r²SCAN run on tetragonal Ga2PtPdLa (103) (P4/nmm, no. 129) finished: work function = 3.87 eV
r²SCAN run on Cr5Ga (P-3m1), (11-20) surface finished: work function = 4.65 eV
r²SCAN run on Ti3GeN (Cmcm), (130) surface finished: work function = 4.03 eV
r²SCAN run on orthorhombic OsGd3 (031) (Pnma, no. 62) finished: work function = 3.08 eV
r²SCAN run on monoclinic Cr3Te4 (100) finished: work function = 5.23 eV; vs experiment: Cr3Te4 (C2/m): work function 5.49 eV (film, 7 nm, synchrotron photoemission)
r²SCAN run on orthorhombic NiTaB2 (100) (Pnma, no. 62), treated as non-magnetic finished: work function = 4.33 eV
GGA-PBEsol run on tetragonal Fe2YSi2 (103) (I4/mmm, no. 139), treated as non-magnetic finished: work function = 4.18 eV
r2SCAN+rVV10 run on TiVP (Pnma), (101) surface finished: work function = 3.93 eV
r2SCAN+rVV10 run on trigonal Bi2AgNi (01-12) (P-3m1, no. 164), treated as non-magnetic finished: work function = 4.35 eV
r²SCAN run on cubic InPdTi6 (211) (Pm-3, no. 200) finished: work function = 3.74 eV
r²SCAN run on hexagonal InAu3Ag3 (11-20) (P63/m, no. 176) finished: work function = 4.55 eV
r²SCAN run on tetragonal Ga2Ti (114) (I41/amd, no. 141) finished: work function = 4.38 eV
r²SCAN run on tetragonal Pd13Fe3 (114) (P4/mmm, no. 123) finished: work function = 4.97 eV
r²SCAN run on monoclinic osmium digermanide (110) (C2/m, no. 12) finished: work function = 4.78 eV
r²SCAN run on hexagonal Th2LaSi6 (11-20) (P6/mmm, no. 191) finished: work function = 4.33 eV
r²SCAN run on Sm2Pt3Ge5 (Ibam), (101) surface finished: work function = 4.20 eV